Computed values

Crystal & Symmetry & Case & Theory & Result & expt. \\
\hline
TaLi$_{3}$O$_{4}$ & No. 217 & neutral vacant O site (next to 5 Li and 1 Ta), simulation box of 32 atoms & DD-r²SCANH & calculated width of the largest electronic gap close to E$_{F}$ 3.954 eV; calculated occupied-unoccupied gap 2.963 eV & undoped TaLi3O4 (alloy, Fm-3m): band gap 4.65 eV \\
La2PoH4 & R-3m & neutral H vacancy (6-fold site), 49-atom cell & HSEsol & calculated width of the largest electronic gap close to E$_{F}$ 1.038 eV; calculated occupied-unoccupied gap 0.725 eV; net μ$_{spin}$ per cell 1 μ_B; maximum spin magnetic moment on a single atom 0.050 μ_B & - \\